Q: What does PW91 give for PbFe2TiO6 (space group R3, No. 146) (lattice parameters set to PbFe2SnO6 values) (remark: doubtful)?
A: The electron effective mass m* is 4.38 mₑ.

Q: What does PBE+U give for Gd4Ni2PtC5 (space group C2/m)?
A: The highest spin moment of any atom is 6.930 μB.

Task: estimate the DFT (PBEsol) result for K2PdC2 (space group P-3m1, No. 164) ((10-10)-plane biaxial strain: -0.75%).
Answer: lowest Γ-point phonon frequency excluding acoustic modes (imaginary reported as negative) 52.47 cm-1, average ε∞ 5.868 and polarization-averaged long-wavelength refractive index 2.422

Task: estimate the DFT (PBE) result for CoPdNi2 (space group C2/m) (+1% uniaxial strain along [100]).
Answer: total magnetic moment per atom 0.86 μB per atom

Task: estimate the PET-OMAD-S (machine-learned potential) result for HfGeSi2O8 (space group Pmmm) (+3.6% uniaxial strain along [100]).
Answer: volume 9.6 Å3/atom

Q: What does DFT-LDA give for Ba4HfZr3O12 (space group Im-3m) (+1% biaxial strain in the (001) plane)?
A: The volume is 14.5 Å3/atom.

Q: What does revPBE give for ordered Ba0.5Ca0.5ZrO3 (space group P4/mmm, No. 123) (remark: doubtful: it includes the strain energy of another functional's geometry)?
A: The E_form is -3.06 eV atom⁻¹.

Q: What does GFN1-xTB (tight binding) give for alpha-Si3N4 (space group P31c)?
A: The volume is 11.4 Å3/atom.
In experiments on Si3N4 (P31c), the volume is 10.49 Å³/atom (diffraction).

Q: What does r2SCAN meta-GGA give for ordered Ge0.5Si2.5N4 (space group I-4, No. 82) ((100)-plane biaxial strain: +1.5%)?
A: The ΔE vs. the undeformed cell is 5.284 meV atom⁻¹ and the direction-averaged in-plane stress σip (positive for tension) is 5.758 GPa.

Q: What does DFT-LDA give for TaNbO5 (space group Pmc2_1, No. 26)?
A: The calculated energy band gap is 2.65 eV.

Q: What does DFT (PBE) give for CuGe2N3 (space group Cmc2_1, No. 36) ((001)-plane biaxial strain: -2.4%)?
A: The near-Fermi-level density of states (DOS, window half-width ≈ 0.4 eV) is 0.036 states/eV per atom, the ΔE vs. the undeformed cell is 14.99 meV atom⁻¹ and the direction-averaged in-plane stress σip (positive for tension) is -8.345 GPa.

Q: What does DFT (PBEsol) give for ordered LaPd2Ga1.5Al1.5 (space group P6/mmm, No. 191) ((10-10)-plane biaxial strain: -1%)?
A: The calculated energy band gap is 0.00 eV.

Task: estimate the RPBE result for carborundum (space group P3m1, No. 156) (+3% axial strain along [0001] at fixed cross-section).
Answer: calculated energy band gap 1.71 eV
In the lab, unstrained SiC (hexagonal, P63mc) shows a band gap of 2.86 eV (single crystal).

Q: What does DFT (PBE) give for Ag3Zn3Si2 (space group Pmm2, No. 25)?
A: The near-Fermi-level density of states (DOS, window half-width ≈ 0.2 eV) is 0.353 states/eV per atom.

Task: estimate the MACE-MPA-0 (machine-learned potential) result for zinc blende boron monophosphide (space group F-43m, No. 216) ((001)-plane biaxial strain: +3%) (remark: without LO-TO splitting).
Answer: highest optical phonon frequency at Γ 486 cm-1
In the lab, unstrained BP (zinc blende, F-43m) shows a highest zone-centre phonon of 794 cm⁻¹ (300 K, Raman scattering).

Task: estimate the rev-vdW-DF2 result for GaBAsSb (space group R3m, No. 160).
Answer: near-Fermi-level density of states (DOS, window half-width ≈ 0.2 eV) 0.371 states/eV per atom and mean magnitude of the group velocity on the Fermi surface 8.630 10⁵ m/s